DFT results

Pb1 Sn1 (space group Pmma, No. 51) | LAK | electronic DOS in a window of about ±0.2 eV centered on the Fermi energy: 0.194 states/eV per atom | average Fermi velocity: 6.018 10⁵ m/s
Ga2 Ru1 (space group P4/mmm, No. 123) | SevenNet-l3i5 (machine-learned potential) | bulk modulus B: 132 GPa
Nb1 Pt1 Ru5 Ta1 (space group Pmm2, No. 25) | PET-OMat-S (machine-learned potential) | G$_{VRH}$: 126.6 GPa | Young's modulus (Voigt–Reuss–Hill average): 326.0 GPa
Bi1 Sc1 Se2 Te1, two-dimensional structure | GGA-PBE | lowest zone-centre optic mode frequency (negative when imaginary): 48.19 1/cm
C2 Hf1 Ta1 (space group P4/mmm, No. 123) | rSCAN | electronic DOS in a window of about ±0.2 eV centered on the Fermi energy: 0.251 states/eV per atom | average Fermi velocity: 8.565 10⁵ m/s
InGa3N4 (space group Pm-3m) | SevenNet-0 (machine-learned potential) | bulk modulus B: 255 GPa
C1 Si1 Sn1 Ta1 (space group Pmm2, No. 25), at 5 GPa | GGA-PBEsol | mean atomic volume: 15.9 Å3/atom
Co2 Ge1 Ni2 Si1 (space group Pm, No. 6) | GGA-PBEsol | shortest Co–neighbor distance in the first coordination shell: 2.236 angstrom | distance from cobalt to the furthest atom in its first coordination sphere: 2.768 angstrom
Bi2 O10 Sb1 Ta1 (space group P4mm, No. 99), at 3 GPa | GGA-PBEsol | (V − V$_{0}$)/V$_{0}$: -4.639 %
O6 Pb2 Sn1 Ti1 (space group Fm$\bar{3}$m, No. 225) | WC | effective mass of electrons: 0.28 m0
3R-WSe2 (space group R3m), at 3 GPa | PBE+D3(BJ) | mean atomic volume: 18.9 Å3/atom [measured: WSe2 (P63/mmc) at ambient pressure: volume 20.26 Å³/atom (diffraction)]
PbGeO2 (space group P4/nmm) | PBE0@PBE | calculated band gap: 2.62 eV
InGaAl2P4 (space group Pm), +1.5% uniaxial strain along [010] | r2SCAN meta-GGA | directionally averaged hole effective mass (harmonic mean): 0.384 m0 | total energy per atom referenced to zero strain: 1.867 meV per atom | σ (uniaxial, tension positive): 1.861 GPa
Ge2 Si1 Zr1 (space group P3m1, No. 156) | GGA-PBE | electronic DOS in a window of about ±0.2 eV centered on the Fermi energy: 0.567 states/eV per atom
Mg1 O2 Zn1 (space group R3m, No. 160) | r2SCAN+rVV10 | mean atomic volume: 11.7 Å3/atom
Bi2S3 (space group Pnma), on the lattice of Bi2Se3 | GGA-PBE | average nearest-neighbour interatomic distance: 2.639 angstrom | mean first-shell distance at the S site: 2.913 angstrom
Co1 Pt1 Si1 (space group F$\bar{4}$3m, No. 216) | r2SCAN meta-GGA | electronic DOS in a window of about ±0.2 eV centered on the Fermi energy: 0.436 states/eV per atom | average Fermi velocity: 6.665 10⁵ m/s | G$_{VRH}$: 83.78 GPa | Young's modulus (Voigt–Reuss–Hill average): 223.1 GPa | c$_{11}$: 385.7 GPa | c$_{12}$: 138.4 GPa
Fe5Co2 (space group Fmmm) | MACE-MPA-0 (machine-learned potential) | ΔH$_{f}$: -0.02 eV atom⁻¹
MAX-phase Mo$_{2}$GaC | PET-OMAD-S (machine-learned potential) | mean atomic volume: 13.0 Å3/atom
LuScFe4O8 (space group C2/m) | HSEsol (remark: not the ground state) | net magnetization: 1.29 μ_B/atom
Al1 As3 Ga5 P3 (space group Pm, No. 6), (010) in-plane biaxial strain of +2.4% | GGA-PBE | lattice constant a: 5.748 angstrom | unit cell dimension b: 3.936 angstrom | c: 12.22 angstrom | D$_{calc}$: 4.164 g/cc | average nearest-neighbour interatomic distance: 2.439 angstrom | shortest As–neighbor distance in the first coordination shell: 2.478 angstrom
I1 Mo1 Sb1 (space group P$\bar{6}$m2, No. 187), same cell size and shape as MoAsI | r2SCAN meta-GGA | electronic DOS in a window of about ±0.2 eV centered on the Fermi energy: 0.862 states/eV per atom
Sc1 Se2 Te2 V1 (space group P$\bar{6}$m2, No. 187), (0001) in-plane biaxial strain of -1% | PBE+D3(BJ) | electronic DOS in a window of about ±0.2 eV centered on the Fermi energy: 0.531 states/eV per atom | degree of spin polarisation around E$_{F}$: -31.05 % | largest on-site spin moment: 0.805 μ_B | total energy per atom referenced to zero strain: 1.318 meV per atom | mean biaxial stress (tension positive): -1.005 GPa
Ba4GeBr4 (space group P-43m) | GGA-PBEsol | bulk modulus B: 22 GPa